Simulation summary

| Formula | Symmetry | System | Theory | Remark | Maximum spin magnetic moment on a single atom [μ_B] | observed |
|---|---|---|---|---|---|---|
| ilmenite NiTiO3 | R-3 | (0001) surface, 9.2 Å film | PBEsol+U | - | 1.725 | - |
| Ga3GdO6 | R3 | - | DFT-LDA | - | 6.779 | - |
| CrLiSSe | R3m | - | r2SCAN meta-GGA | - | 3.060 | - |
| GdLiSe2 | R-3m | - | DFT (PBEsol) | - | 6.901 | - |
| CrSBr | Pmmn | - | r2SCAN+rVV10 | - | 2.778 | ordered moment 3.09 μB (orthorhombic FeOCl-type, for Cr, 1.8 K, neutron powder diffraction) |
| Sr2RuHfO6 | I4/m | - | AM05 | - | 1.017 | - |
| CrCuS2 | R3m | with +3% equibiaxial strain applied parallel to (0001) | DFT (PBEsol) | - | 2.860 | unstrained CrCuS2 (R3m): ordered moment 2.37 μB (for Cr, by neutron diffraction) |
| HfSiC2 | R3m | Bi_Hf center, at a (0001) biaxial strain of +2.25% (ordered structure's axes), site fraction 1/7 | r2SCAN meta-GGA | - | 0.071 | - |
| Al2B3N5 | R3m | V_B⁰ center (site 3 of 3), cell size N_atoms = 40 | rSCAN | - | 0.597 | - |
| MnAl2O4 | I41/amd | - | DFT-LDA | - | 4.284 | MnAl2O4 (spinel, Fd-3m): ordered moment 3.3 μB (for Mn, neutron diffraction) |
| NiCO3 | R-3c | - | DFT (PBE) | - | 1.592 | ordered moment 1.9 μB (for Ni, at 4.5 K, by neutron diffraction, on a powder) |
| MnMg2B6 (001) surface | C2/m | 6.2 Å thin film | DFT (PBE) | doubtful: the result may have an error that comes from the set-up or the analysis | 2.478 | - |
| Co3Cu3S4Se2 | P3m1 | - | HSEsol | - | 2.090 | - |
| Bi2MnP2I2 | R-3m | freestanding sheet, 1 monolayer | rev-vdW-DF2 | - | 4.070 | - |
| 2H-MoS2 | P63/mmc | neutral Mo interstitial, 24-atom cell | DFT-LDA | - | 0.000 | - |
| AlFeLa2O6 | R-3 | - | DFT-LDA | - | 4.086 | - |
| FeTa2O6 | P42/mnm | (100) surface, 9.6 Å film | AM05 | - | 3.634 | - |
| alpha-NaFeO2 | R-3m | (11-20) surface, 4.6 Å film | r2SCAN meta-GGA | not the ground state | 3.393 | - |
| theophrastite (H2NiO2) | - | freestanding sheet, 3-layer-thick film | PW91 | - | 1.630 | - |
| 1T-CrTe2 | - | freestanding sheet, 3-layer-thick film | HSE06 hybrid DFT | - | 3.230 | - |
| CoCdF4 (010) surface | Cmmm | 6.9 Å thin film | RPBE | - | 2.722 | - |
| CrAuO2 | R-3m | - | WC | - | 2.838 | - |
| corundum V2O3 | R-3c | - | DFT-LDA | - | 1.110 | ordered moment 1.2 μB (for V) |
| Sr2NiWO6 | I4/m | - | r2SCAN+rVV10 | not the ground state | 1.678 | ordered moment 1.9 μB (tetragonal B-site ordered double perovskite, for Ni, 1.5 K, neutron powder diffraction) |